Computed values

## triclinic Sr<sub>3</sub>Ga<sub>3</sub>N<sub>5</sub> in P-1
DFT-r2SCAN results
formation energy: -0.8 eV per atom

## rhombohedral Pb<sub>3</sub>As<sub>2</sub> in R-3m
r2SCAN+rVV10 results
atomic volume: 29 Å³/atom

## orthorhombic La<sub>3</sub>BiO<sub>7</sub> in Cmcm
DFT-HSE06 results
calculated band gap E<sub>g</sub>: 2.9 eV

## rhombohedral Pd<sub>12</sub>Cu<sub>6</sub>Sb(0001) in R-3
DFT-r2SCAN results
remark: on (0001), O next to Cu and Pd, H to Pd
r2SCAN H<sub>2</sub>O* dissociation barrier: 0.97 eV
r2SCAN activation energy for H<sub>2</sub>O dissociation from the gas phase: 0.54 eV
energy of dissociatively adsorbed H<sub>2</sub>O with adjacent fragments, using the r²SCAN functional: -0.36 eV
r2SCAN saddle-point energy for H<sub>2</sub>O dissociation: 0.54 eV

## HfTa5C4 in C2/m
DFT-r2SCAN results
shear elastic modulus: 136 GPa
E-modulus: 348 GPa

## cubic MgZn<sub>3</sub>Se<sub>4</sub>(110) in P-43m
r2SCAN+rVV10 results
surface energy γ: 0.6 J m⁻²

## tetragonal HfZnGe<sub>2</sub> in P4/nmm
DFT-r2SCAN results
net magnetic moment μ: 0.0 μB per atom

## orthorhombic TbGeBi(131) in Cmcm
r2SCAN+rVV10 results
remark: perhaps lowered by a distortion
surface energy γ: 0.8 J m⁻²

## GaSbO4 in Cmmm
DFT-r2SCAN results
theoretical density: 6.56 g/cm^3
signed distance to the hull of all other phases (positive above): -99 meV atom⁻¹
E<sub>coh</sub>: 4.59 eV per atom
experimental value: GaSbO4 (tetragonal, P42/mnm): density = 6.57 g/cm³ (powder, from lattice parameters, X-ray density)

## orthorhombic MgPtAl<sub>2</sub>(112) in Cmcm
DFT-r2SCAN results
surface energy γ: 1.3 J m⁻²

## tetragonal ZrCuSiAs in P4/nmm
DFT-r2SCAN results
shear elastic modulus: 83 GPa
E-modulus: 206 GPa

## Fe3Pt7 in C2/m
DFT-r2SCAN results
net magnetic moment μ: 1.2 μB per atom

## hexagonal NiZn<sub>5</sub> in P-62m
DFT-r2SCAN results
theoretical density: 8.17 g/cm^3
signed distance to the hull of all other phases (positive above): 57 meV atom⁻¹
E<sub>coh</sub>: 2.10 eV per atom
density of states at the Fermi level: 0.31 per eV per atom

## CaPdAs in Pnma
DFT-r2SCAN results
shear elastic modulus: 40 GPa
E-modulus: 104 GPa

## monoclinic Ca<sub>2</sub>MgCu<sub>2</sub>(11-3) in C2/c
DFT-r2SCAN results
surface energy γ: 0.8 J m⁻²

## monoclinic PrZrO<sub>2</sub>N in P2<sub>1</sub>/c
DFT-HSE06 results
remark: 4f levels left out
calculated minimum direct band gap: 3.20 eV
calculated band-gap energy (incl. SOC): 3.19 eV

## BeAl2SiN4 in I-42m
r2SCAN+rVV10 results
theoretical density: 3.26 g/cm^3
signed distance to the hull of all other phases (positive above): 50 meV atom⁻¹
E<sub>coh</sub>: 5.94 eV per atom

## Ruddlesden-Popper Ba<sub>2</sub>SnO<sub>4</sub>
DFT-r2SCAN results
position of the hole polaron level relative to the valence band edge: 1.42 eV
self-trapping energy E<sub>ST</sub> of a hole: 0.441 eV

## tetragonal Hf<sub>2</sub>NbIn in P4/mmm, interstitial oxygen atom
DFT-r2SCAN results
binding energy E<sub>b</sub> of one inserted O atom: 5.13 eV
partial atomic volume of a single added O atom: 3.5 Å³
difference in total cell magnetic moment (with minus without one interstitial O atom): 0.00 μB

## Sr2CuAl7 in P4mm
r2SCAN+rVV10 results
atomic volume: 21 Å³/atom

## monoclinic Pb<sub>3</sub>TiO<sub>6</sub> in C2/m
DFT-r2SCAN results
shear elastic modulus: 54 GPa
E-modulus: 145 GPa

## 1T-PtS<sub>2</sub> in P-3m1
r2SCAN+rVV10 results
calculated band gap E<sub>g</sub>: 0.8 eV
experimental value: band gap = 0.95 eV (layer-type structure)

## rhombohedral Hf<sub>5</sub>Sn<sub>2</sub> in R-3m
DFT-r2SCAN results
remark: the magnetic order is undecided
net magnetic moment μ: 0.0 μB per atom

## zinc-blende InP in F-43m, Zn on In's site
a hydrogen-like model (on r2SCAN+rVV10's band mass) results
remark: a hydrogen-like estimate
acceptor ionization energy: 0.04 eV
min(E<sub>T</sub> − E<sub>V</sub>, E<sub>C</sub> − E<sub>T</sub>) for the deepest defect level: 0.04 eV

## orthorhombic Ti<sub>5</sub>Si<sub>4</sub> in Pnma
DFT-PBEsol results
shear elastic modulus: 102 GPa
E-modulus: 250 GPa
experimental value: Ti5Si4 (P41212): Young's modulus = 241 GPa (polycrystal, nanoindentation at 50 mN)

## tetragonal MgPd in P4/mmm
revTPSS results
net magnetic moment μ: 0.0 μB per atom

## Y8Rh5C12 in C2/m, (201) surface
DFT-r2SCAN results
surface energy γ: 1.6 J m⁻²

## Fe3GaN in R-3m, (02-21) surface
DFT-r2SCAN results
surface energy γ: 1.5 J m⁻²

## gamma-Mg<sub>17</sub>Al<sub>12</sub>(110)
DFT-r2SCAN results
surface energy γ: 0.7 J m⁻²

## rutile TiO2 in P42/mnm, interstitial P
r2SCAN, against HSE06's band edges results
min(E<sub>T</sub> − E<sub>V</sub>, E<sub>C</sub> − E<sub>T</sub>) for the deepest defect level: 0.22 eV

## orthorhombic LiCoN(001) in Pmma
DFT-r2SCAN results
WF: 4.4 eV

## hexagonal Zr<sub>10</sub>Al<sub>3</sub>Sb<sub>3</sub> in P-62m
DFT-PBEsol results
incompressibility: 116 GPa